First-principles data

Rb4BiAsI10O30 (No. 5) | r2SCANh | heat of formation -0.66 eV/atom
CuCrP2Se6 (copper chromium selenophosphate) (No. 5) | DFT-r2SCAN | heat of formation -0.34 eV/atom
CaTiO3 (calcium titanate) (No. 194) | DFT-r2SCAN | heat of formation -3.35 eV/atom; vs experiment: CaTiO3 (Pnma): formation enthalpy -1661 kJ/mol, or -3.442 eV/atom (298 K, Kubaschewski's thermochemical tables)
half-Heusler ZrPdSn | DFT-r2SCAN | heat of formation -0.86 eV/atom
strontium yttrium scandium oxide (Sr16YSc31O64) (No. 8) | DFT-r2SCAN | heat of formation -3.61 eV/atom
calcium nickel germanide (CaNi2Ge3) (No. 139) | DFT-r2SCAN | heat of formation -0.44 eV/atom
NiIn15Sb8P8 (No. 5) | r2SCAN+rVV10 | heat of formation -0.21 eV/atom
intermetallic Ru3Os (No. 194) | DFT-r2SCAN | heat of formation -0.01 eV/atom
Y7FeAl24O48 (C2) | DFT-r2SCAN | heat of formation -3.36 eV/atom
CuIn3P2Te2 (No. 115) | r2SCAN+rVV10 | heat of formation -0.33 eV/atom
lanthanum silicide (La5Si3) (No. 140) | DFT-r2SCAN | heat of formation -0.68 eV/atom
lithium chromium titanium nitride (LiCrTi2N4) (No. 74) | DFT-r2SCAN | heat of formation -1.39 eV/atom
FeGaTeO6 (P-31c) | DFT-r2SCAN | heat of formation -1.47 eV/atom
gallium aluminum oxide (Ga2Al4O9) (No. 12) | DFT-HSE06 | heat of formation -2.75 eV/atom
intermetallic LaGaSn (No. 63) | r2SCAN+rVV10 | heat of formation -0.55 eV/atom
double perovskite Sr2ErMoO6 | DFT-r2SCAN | heat of formation -3.09 eV/atom
gallium vanadium oxide (GaV2O6) (No. 8) | r2SCAN+U | heat of formation -2.25 eV/atom
La5Bi3 (P63/mcm) | DFT-PBEsol | heat of formation -0.86 eV/atom
yttrium titanium nitride (Y2TiN) (No. 71) | r2SCAN+rVV10 | heat of formation -0.97 eV/atom
SrPbGeO4 (No. 19) | r2SCAN+rVV10 | heat of formation -2.22 eV/atom
arsenopyrite-type RuSbTe (No. 14) | r2SCAN+rVV10 | heat of formation -0.37 eV/atom
yttrium aluminum molybdenum oxide (Y11Al20MoO48) (No. 22) | DFT-r2SCAN | heat of formation -3.48 eV/atom
MgSeO4 (magnesium selenate) (No. 63) | optB86b-vdW | heat of formation -1.52 eV/atom; vs experiment: MgSeO4 (phase not stated): formation enthalpy -968.51 kJ/mol (298 K)
tetragonal palladium sulfide | HSEsol | heat of formation -0.58 eV/atom; vs experiment: formation enthalpy -75 kJ/mol, or -0.39 eV/atom (298 K, thermochemical tables)
Zn3Te2S (No. 9) | r2SCAN+rVV10 | heat of formation -0.65 eV/atom
magnesium iridium oxide (MgIrO4) (No. 13) | DFT-r2SCAN | heat of formation -1.46 eV/atom
Ag2HgSiSe4 (No. 121) | r2SCAN+rVV10 | heat of formation -0.29 eV/atom
gallium aluminum selenide (Ga35AlSe36) (No. 156) | HSE06+D3 | heat of formation -0.68 eV/atom
Zn2CoTeO6 (C2/c) | r2SCAN+U | heat of formation -1.48 eV/atom
ilmenite-type sodium niobate (No. 148) | r2SCAN+rVV10 | heat of formation -2.77 eV/atom; vs experiment: NaNbO3 (orthorhombic, Pbcm): formation enthalpy -1287 kJ/mol (298 K)
intermetallic Ti2MnFe3 (No. 194) | DFT-r2SCAN | heat of formation -0.18 eV/atom
barium calcium titanium oxide (Ba2CaTi3O9) (No. 123) | r2SCAN+rVV10 | heat of formation -3.48 eV/atom